Zn2SeCl2 (No. 164) (on the lattice of Zn2SCl2) was studied in SevenNet-0+D3(BJ) (machine-learned potential) (remark: without LO-TO splitting), where its highest phonon wavenumber at q = 0 (without LO–TO splitting) equals 263 cm^-1.
Within MACE-MPA-0 (machine-learned potential), Ga2ZnAg2 (No. 164) is found to have a formation energy from the elements of 0.01 eV/atom.
Within HSE06 hybrid DFT, In4BPAs4 (No. 44) (remark: doubtful) is found to have a computed smallest direct gap of 0.226 eV.
Within DFT (PBEsol), NiEuGe3 (No. 107) is found to have a frequency of the lowest Γ-point optical mode (negative values denote imaginary frequencies) of 96.62 cm^-1.
Sc4Ba4AsP3 (No. 107) was studied in MACE-MPA-0 (machine-learned potential), where its G_VRH equals 8.87 GPa, its Young's modulus E in the Hill approximation equals 24.55 GPa, its highest phonon frequency at q = 0 for the cell used in the calculation equals 272.0 cm^-1, its ΔH_mix relative to BaScAs (P4/nmm) and BaScP (P4/nmm) equals -5.004 meV per atom, its polycrystalline Poisson's ratio ν (Hill average) equals 0.383 and its vL (polycrystal) equals 3.512 km/s.
Fe7MnN2 (No. 139) was studied in r2SCAN meta-GGA, where its formation energy from the elements equals -0.09 eV/atom.
Within DFT (PBEsol), KCuS (P63/mmc) is found to have a harmonic mean of the directional hole effective masses of 0.242 mₑ.
Al2GaInP4 (No. 38) (-0.5% biaxial strain in the (001) plane) was studied in DFT (PBEsol), where its strain energy per atom equals 0.445 meV per atom and its average in-plane stress (σxx + σyy)/2 (tensile > 0) equals -0.601 GPa.
Within DFT (PBEsol), Cu2CdHfSe2Te2 (Fmm2) (-0.5% biaxial strain in the (001) plane) is found to have a mean atomic volume of 26.1 A^3/atom.
iridium diboride (No. 59) was studied in MACE-MPA-0 (machine-learned potential) (remark: doubtful: it relaxed to a cell whose proportions differ from the given one's by over 8%), where its G_VRH equals 122.6 GPa, its Young's modulus E in the Hill approximation equals 321.6 GPa, its polycrystalline Poisson's ratio ν (Hill average) equals 0.312, its vL (polycrystal) equals 5.967 km/s, its polycrystalline transverse sound velocity equals 3.121 km/s and its Debye temperature from elastic constants equals 492.4 K.
Within DFT (PBEsol), lithium gallium sulfide (No. 122) (on the lattice of LiAlS2) is found to have a static k value of 7.8.
Within r2SCAN meta-GGA, bismuth niobate (No. 15) (+2% biaxial strain in the (001) plane) is found to have a frequency of the lowest Γ-point optical mode (negative values denote imaginary frequencies) of 52.90 cm^-1.
Nb2CSb MAX phase (No. 194) was studied in optB88-vdW, where its average DOS within approximately ±0.2 eV of the Fermi level equals 0.593 states/eV per atom.
TiCaF5 (No. 15) was studied in DFT (PBEsol), where its mean atomic volume equals 14.8 A^3/atom. Measurements on it find a volume of 14.94 Å³/atom (293 K, diffraction).
Zn4CdS4Se (No. 160) was studied in DFT (PBEsol), where its bulk modulus B equals 70 GPa.
AlBN2 (No. 160) (+2.25% shear strain between [1-100] and [0001]) was studied in r2SCAN meta-GGA, where its computed smallest direct gap equals 4.413 eV.
Within r2SCAN meta-GGA, Co3MoCr2Ta6 (No. 71) is found to have a formation energy from the elements of -0.09 eV/atom.
Within DFT-LDA, KBe4As3 (P4/mmm) is found to have a computed Eg of 0.36 eV.
Within HSE06 hybrid DFT, TaPd5 (Cmmm) (+2.4% biaxial strain in the (010) plane, other dimensions held) is found to have an average DOS within approximately ±0.2 eV of the Fermi level of 0.365 states/eV per atom, a strain energy per atom of 21.61 meV per atom and an average in-plane stress (σxx + σyy)/2 (tensile > 0) of 8.896 GPa.
Within DFT (PBEsol), Ti3GeO8 (No. 21) is found to have a highest phonon frequency at q = 0 for the cell used in the calculation of 805.9 cm^-1 and a ΔH_mix relative to TiO2 (I41/amd) and GeO2 (I41/amd) of 6.796 meV per atom.
Within DFT (PBEsol), AuAlS2 (R-3m) is found to have a mean atomic volume of 19.1 A^3/atom.
Zn5S3SeTe (No. 160) was studied in DFT (PBEsol), where its mean atomic volume equals 21.5 A^3/atom.
ZnSc2Zr (P4/mmm) was studied in SOGGA, where its formation energy from the elements equals -0.19 eV/atom.
Within r2SCAN meta-GGA, CuPt3Mo4 (No. 35) is found to have a mean atomic volume of 14.8 A^3/atom.
Within OFR2, BaAu3Si (Pm-3m) is found to have an average DOS within approximately ±0.2 eV of the Fermi level of 0.316 states/eV per atom and a total-energy difference E − E_I4mm of 75.71 meV per atom.
Within HSE06 hybrid DFT, AlBNP (No. 156) (-3% uniaxial strain along [1-100]) is found to have a computed Eg of 1.77 eV.
Ta2NbC2 (No. 166) was studied in OFR2, where its average DOS within approximately ±0.2 eV of the Fermi level equals 0.319 states/eV per atom.
Be2Zn2TeSe3 (Pm) (-1% biaxial strain in the (100) plane) was studied in r2SCAN meta-GGA, where its maximum first-shell bond length around selenium equals 2.477 Å and its relative change in the (100) interplanar spacing equals 0.451 %.
MgScS2 (R-3m) was studied in BEEF-vdW, where its resistivity–mean free path product in the basal plane equals 12.55 10⁻¹⁶ Ω m² and its ρλ product along [001] equals 36.19 10⁻¹⁶ Ω m².
Within PET-OMat-S (machine-learned potential), SnHfSc (No. 129) (remark: without LO-TO splitting) is found to have a highest phonon wavenumber at q = 0 (without LO–TO splitting) of 200 cm^-1.
WAl5 (R32) (+1.2% uniaxial strain along [1-100]) was studied in OFR2, where its computed Eg equals 0.00 eV.
Ga2Se5 (No. 87) was studied in DFT-LDA, where its mean atomic volume equals 23.3 A^3/atom.